Computed values

r2SCAN predicts that the Ag2Hg2Te3O12 (001) surface (P2_1/c) has an E_vac − E_VBM of 6.63 eV.
r2SCAN+rVV10 gives the LiPN2 (110) surface (I-42d) an E_vac − E_VBM of 6.34 eV.
r2SCAN predicts that the CaCd3O4 (201) surface (Cmmm) has an E_vac − E_VBM of 4.61 eV.
r2SCAN+D4 gives the (0001) surface of 1T-ZrSe2 (P-3m1) an E_vac − E_VBM of 5.97 eV. When ZrSe2 (P-3m1) is measured, the ionisation energy is 6.12 eV (single crystal, (001) face, photoemission).
r2SCAN+rVV10 gives the C2H6N4S2 (111) surface (C2/c) an E_vac − E_VBM of 5.68 eV.
r2SCAN+rVV10 gives the (10-10) surface of La3AgSiS7 (P63) an E_vac − E_VBM of 5.63 eV.
r2SCAN gives the Na2BaGeO4 (101) surface (I-42m) an E_vac − E_VBM of 4.11 eV.
r2SCAN+rVV10 predicts that the SnS2 (100) surface (P2_1/c) has an E_vac − E_VBM of 6.80 eV. Experiment gives SnS2 (P-3m1) an ionisation energy of 6.44 eV (single crystal, 300 K, slight surface contamination, possible band bending, XPS).
r2SCAN gives the spinel ZnIn2O4 (100) surface (Fd-3m) an E_vac − E_VBM of 6.00 eV.
r2SCAN predicts that the TaVO5 (100) surface (Pnma) has an E_vac − E_VBM of 8.55 eV.
r2SCAN predicts that the (10-11) surface of CaAl2Si2-type BaMg2As2 (P-3m1) has an E_vac − E_VBM of 3.81 eV.
r2SCAN+rVV10 gives the Pb2PtO4 (110) surface (Pbam) an E_vac − E_VBM of 3.80 eV.
r2SCAN+rVV10 gives the Sr2BeO3 (010) surface (Cmce) an E_vac − E_VBM of 3.17 eV.
r2SCAN predicts that the ordered HgTe0.8S0.2 (11-20) surface (R3m) has an E_vac − E_VBM of 5.18 eV.
r2SCAN gives the Lu3AlO6 (21-31) surface (R-3) an E_vac − E_VBM of 5.41 eV.
r2SCAN+rVV10 gives the NaZnPO4 (010) surface (P2_1/c) an E_vac − E_VBM of 6.42 eV.